Simulation summary

WC run on cubic AlLaO3 [Pm-3m, No. 221], uniaxially strained by +1% along [001] finished: mean atomic volume = 10.9 Å³/atom [experiment: unstrained AlLaO3 (Pm-3m): volume = 11.08 Å³/atom (diffraction)]
DFT-PBE run on TmNi10Ge2 [P4/nmm] finished: heat of formation = -0.31 eV per atom